{"compound": "ScPtSb", "space_group": "#216", "system": "on the lattice of ScNiSb", "method": "GW (G0W0@PBEsol)", "calculated Eg^dir [eV]": 2.118}
{"compound": "ZnCuO2", "space_group": "P4/mmm", "system": "on the lattice of ZnCdO2", "method": "PW91", "net spin moment [Bohr magnetons per atom]": 0.00}
{"compound": "GaAlAsP", "space_group": "Pmm2", "system": "at 1.5 GPa", "method": "DFT-PBEsol", "static relative permittivity": 12.3}
{"compound": "MoTiS3Te", "space_group": "P3m1", "method": "DFT (LDA)", "electronic DOS in a window of about ±0.2 eV centered on the Fermi energy [states/eV per atom]": 0.659, "highest spin moment of any atom [μB]": 0.185}
{"compound": "cubic CuTi2S4", "method": "r2SCAN+rVV10", "calculated band gap [eV]": 0.00, "measured": "band gap 0 eV (a metal, no gap)"}
{"compound": "SnGeTe2", "space_group": "#227", "method": "DFT-PBE", "energy relative to the ordered R-3m structure [meV atom⁻¹]": 0.064}
{"compound": "Co3PtPdNi", "space_group": "#25", "method": "DFT-PBEsol", "calculated band gap [eV]": 0.00}
{"compound": "Mn6FeNi7", "space_group": "#123", "method": "WC", "electronic DOS in a window of about ±0.4 eV centered on the Fermi energy [states/eV per atom]": 0.880, "spin polarization near EF [%]": -50.53, "highest spin moment of any atom [μB]": 3.500}